compound  space group  case  theory  remark  result  observed
Sc4Te3Se  Fm-3m, #225  -  r2SCAN  -  electronic density of states near the Fermi level (within about 0.4 eV) 0.732 states/eV per atom  -
NiNb2Se6  C2/m  -  optPBE-vdW  doubtful: it includes the strain energy of another functional's geometry  formation energy per atom -0.67 eV per atom  -
GaRhLi2  F-43m, #216  +2.4% biaxial strain parallel to (001)  rev-vdW-DF2  -  average volume per atom 13.6 Å3/atom  unstrained GaRhLi2 (F-43m): volume 13.72 Å³/atom (diffraction)
TaBa5Sb3O15  P3m1, #156  lattice fixed to that of Sr5TaSb3O15  HSE06  -  theoretical band-gap energy 2.91 eV  -
NiPdCo2Fe4  Amm2, #38  -  PET-OMat-S (machine-learned potential)  -  lowest zone-center optical phonon frequency (negative if imaginary) 68.64 cm^-1  -
RuCo3Cu  R3m  -  PET-OMat-S (machine-learned potential)  -  formation energy per atom 0.15 eV per atom  -
CuPS3  P42/mnm, #136  -  PBEsol+D3  -  theoretical band-gap energy 1.12 eV  band gap 2.2 eV (298 K, UV-vis diffuse reflectance)
Zn2Cd5Se7  R3m, #160  -  Stillinger-Weber (force field)  -  average volume per atom 26.1 Å3/atom  -
NiCu2O2  C2/c, #15  parallel magnetic moments  PBEsol  -  largest atomic spin magnetic moment 1.331 Bohr magnetons  -
NiFe3Si4  R3, #146  -  AM05  -  magnetic moment 0.25 μ_B/atom  -
MnMg2IBr5  Cm, #8  AFM, alternating (010) planes  r²SCAN+rVV10  -  average volume per atom 28.1 Å3/atom  -
AlIn2MnO6  R3, #146  -  LDA  doubtful: it includes the strain energy of another functional's geometry  formation energy per atom -2.20 eV per atom  -